First-principles data

compound, symmetry, functional, mean atomic volume [Å^3/atom], experiment
tetragonal Mg2GeS4, #82, DFT-r2SCAN, 23, -
La3Cr2N6, I4/mmm, DFT-r2SCAN, 13, -
hexagonal Ho3Rh2In4, #174, r2SCAN+rVV10, 22, -
Sr2Zn2As3, C2/m, DFT-HSE06, 24, "volume = 23.86 Å³/atom (173 K, diffraction)"
farringtonite-type Co3(PO4)2, -, r2SCAN+U, 12, volume = 11.17 Å³/atom (diffraction)
LiRu2Si, Fm-3m, DFT-r2SCAN, 12, -
Sc2BiTe, P63/mmc, DFT-r2SCAN, 26, -
ThCoSn, P-62m, r2SCAN+rVV10, 21, -
monoclinic Zr2Se3S3, #6, rev-vdW-DF2, 23, -
ZnBeO2, I-42d, r2SCANh, 9, -
La2TiO5, Pnma, DFT-r2SCAN, 15, volume = 15.32 Å³/atom (diffraction)
monoclinic NbSbO5, #9, DFT-r2SCAN, 15, -